Experimentally, unstrained PbCsBr3 (Pnma) has a hole mass of 0.26 m_e (angle-resolved photoelectron spectroscopy). Within r2SCAN+rVV10, orthorhombic PbCsBr3 (+2% uniaxial deformation along [100]) is found to have a hole mass (harmonic mean over directions) of 1.569 m_e.

Within r²SCAN, ZrHfGe2O8 [I-4m2] is found to have a hole mass (harmonic mean over directions) of 2.422 m_e.

Ge3Si3N8 [Cc] (+3% biaxial strain parallel to (001), zero out-of-plane strain) was studied in GLLB-SC (remark: doubtful), where its hole mass (harmonic mean over directions) equals 1.378 m_e.

Within PBE+D3, Al3GaN4 [Cm] (+0.5% (001) biaxial strain) is found to have a hole mass (harmonic mean over directions) of 0.731 m_e, an energy relative to the unstrained cell of 0.604 meV/atom and a mean in-plane stress, positive in tension of 1.832 GPa.

Within rev-vdW-DF2, Ge4SSe3 [Cm] (remark: doubtful: the k-points may have missed a band edge, or a crossing of bands) is found to have a hole mass (harmonic mean over directions) of 2.700 m_e.

Within PBE+D3(BJ), SnPtS4 [P-3m1] is found to have a hole mass (harmonic mean over directions) of 1.317 m_e, a shear modulus (Hill average) of 28.99 GPa, a Young's modulus (Hill average) of 71.58 GPa, an elastic constant C11 of 165.1 GPa and an elastic constant C12 of 47.36 GPa.

Hf2ScKO6 [Pmm2] was studied in r²SCAN, where its hole mass (harmonic mean over directions) equals 1.831 m_e.

Be4I5Br3 [P1] was studied in GLLB-SC (remark: doubtful), where its hole mass (harmonic mean over directions) equals 3.127 m_e.

Si2GeO6 [C222] (+1.6% (001) biaxial strain) was studied in BLYP (remark: doubtful), where its hole mass (harmonic mean over directions) equals 2.748 m_e.

SiGe5N8 [R-3m] was studied in r²SCAN, where its hole mass (harmonic mean over directions) equals 0.771 m_e.

Ga2BP3 [Imm2] was studied in WC, where its hole mass (harmonic mean over directions) equals 0.235 m_e.

SnGeTe2 [P21/m] was studied in rev-vdW-DF2 (remark: doubtful: the gap is so narrow that the bands may be inverted), where its hole mass (harmonic mean over directions) equals 0.079 m_e.

TiSiC2 [P6_3mc] was studied in r²SCAN (remark: doubtful), where its hole mass (harmonic mean over directions) equals 1.578 m_e.

SnSi5C6 [P3m1] was studied in GGA-PBEsol, where its hole mass (harmonic mean over directions) equals 0.606 m_e.

Ti2AlLiO6 [P4/mmm] was studied in GGA-PBE (remark: doubtful), where its hole mass (harmonic mean over directions) equals 1.697 m_e.

Within PBE+D3(BJ), demicheleite-(Br) (BiSBr) (remark: doubtful) is found to have a hole mass (harmonic mean over directions) of 0.853 m_e.

NaSbF4 [R-3m] was studied in WC (remark: doubtful), where its hole mass (harmonic mean over directions) equals 2.826 m_e.

Experimentally, unstrained Cu2S (phase not stated) has a hole mass of 0.7 m_e (300 K). Within r2SCAN+D3(BJ)-ATM, tetragonal Cu2S (-1% uniaxial deformation along [110]) (remark: doubtful) is found to have a hole mass (harmonic mean over directions) of 0.993 m_e.

Within RPBE, ZrO2 [P4_2/nmc] (-4.5% (100) biaxial strain) (remark: doubtful) is found to have a hole mass (harmonic mean over directions) of 1.306 m_e.

Na2LiS3 [Amm2] (+1% biaxial strain in the (001) plane) was studied in r²SCAN, where its hole mass (harmonic mean over directions) equals 0.887 m_e.

Within GFN1-xTB (tight binding), B6N5P [R3] (-3.6% (0001) biaxial strain) is found to have a hole mass (harmonic mean over directions) of 0.991 m_e, an energy relative to the unstrained cell of 51.62 meV/atom and a mean in-plane stress, positive in tension of -35.94 GPa.

Within r²SCAN, TiHfLaKO6 [F-43m] (at a pressure of 12 GPa) (remark: doubtful) is found to have a hole mass (harmonic mean over directions) of 1.261 m_e.

ZrHfSi2O8 [I-4m2] was studied in GGA-PBE, where its hole mass (harmonic mean over directions) equals 2.314 m_e.

BaK2GeO4 [I-4] (at a pressure of 3 GPa) was studied in WC, where its hole mass (harmonic mean over directions) equals 2.391 m_e.

Within r²SCAN, a sheet of SnGeBi4Te8 (+2.4% biaxial strain in its plane) (remark: doubtful) is found to have a hole mass (harmonic mean over directions) of 0.698 m_e.

Measurements on WS2 (single layer, P63/mmc) find a hole mass of 0.4 m_e (monolayer, film, 110 K, ARPES). Within LAK, 2H-WS2 (-2.25% uniaxial deformation along [11-20]) is found to have a hole mass (harmonic mean over directions) of 0.670 m_e.

Within SCAN, ClF3 [Cmc21] is found to have a hole mass (harmonic mean over directions) of 4.068 m_e.

Within mBJ, PtLi2F6 [P4_2/mnm] (remark: doubtful) is found to have a hole mass (harmonic mean over directions) of 8.751 m_e.

Within r²SCAN, ZnMgO2 [Pmmn] (+3.6% uniaxial deformation along [001]) is found to have a hole mass (harmonic mean over directions) of 1.345 m_e, an energy relative to the unstrained cell of 9.316 meV/atom and a uniaxial stress, positive in tension of 8.557 GPa.

PdCs2I6 [I4/mmm] (-1% (001) biaxial strain) was studied in r²SCAN (remark: doubtful: the gap is so narrow that the bands may be inverted), where its hole mass (harmonic mean over directions) equals 0.942 m_e.

Within r2SCAN+D3(BJ), GaHgSSe [P-6m2] (remark: doubtful: the gap is so narrow that the bands may be inverted) is found to have a hole mass (harmonic mean over directions) of 0.684 m_e.

CdZnNbVO7 [P1] (-3% biaxial strain in the (001) plane, other dimensions held) was studied in r2SCAN+rVV10, where its hole mass (harmonic mean over directions) equals 2.698 m_e.